[r²SCAN] Cd2HgZn2Se5 (R3m), P substituting for Se (next to 3 Cd and 1 Zn), 1 in 20: lattice parameter along the a axis = 4.178 angstrom, unit-cell edge length c = 52.12 angstrom, mean dopant–neighbour distance over the 4 closest atoms = 2.448 angstrom, change in cell volume per atom = -0.677 %
[r2SCAN+rVV10] wurtzite zinc telluride, Mo(Zn) center, substitution level 1/18 (remark: doubtful: a missing or small moment may come from starting with too little spin, or none): theoretical maximum gap around the Fermi energy = 0.896 eV, theoretical HOMO-LUMO gap = 0.599 eV; vs observed: ZnTe (P63mc): band gap = 2.3 eV (nanostructure, micro-photoluminescence of single nanowires at room temperature)
[PBEsol] Mg₃RuZn₈ (P3m1, no. 156), neutral V(Mg) center (next to 4 Mg and 12 Zn), supercell size: 36 atoms: D(E) averaged from about 0.4 eV below to about 0.4 eV above E_F = 0.277 states/eV per atom
[HSEsol] D024 TiPt3 (P63/mmc), (0001) surface, 11.2 Å film: D(E) averaged from about 0.2 eV below to about 0.2 eV above E_F = 0.476 states/eV per atom
[r²SCAN] Rh₅Pd (P4/mmm, no. 123), (110) facet, slab thickness = 7.6 Å: ⟨d_NN⟩ = 2.629 angstrom, film thickness (nucleus to nucleus) = 5.830 angstrom, min. internuclear distance = 2.600 angstrom
[LDA] Ni3Ga2Al (P-3m1), (11-20) surface, 8.1 Å film: D(E) averaged from about 0.2 eV below to about 0.2 eV above E_F = 0.523 states/eV per atom
[rVV10] TaMoSe₂Te₂ (P3m1, no. 156), Br(Te) center (site 1 of 4), substitution level 1/12: D(E) averaged from about 0.4 eV below to about 0.4 eV above E_F = 0.631 states/eV per atom, spin polarisation in the vicinity of the Fermi level = -0.90 %
[optB88-vdW] Ca2RuIrO6 (C2/m): magnetic moment per atom = 0.08 μ_B/atom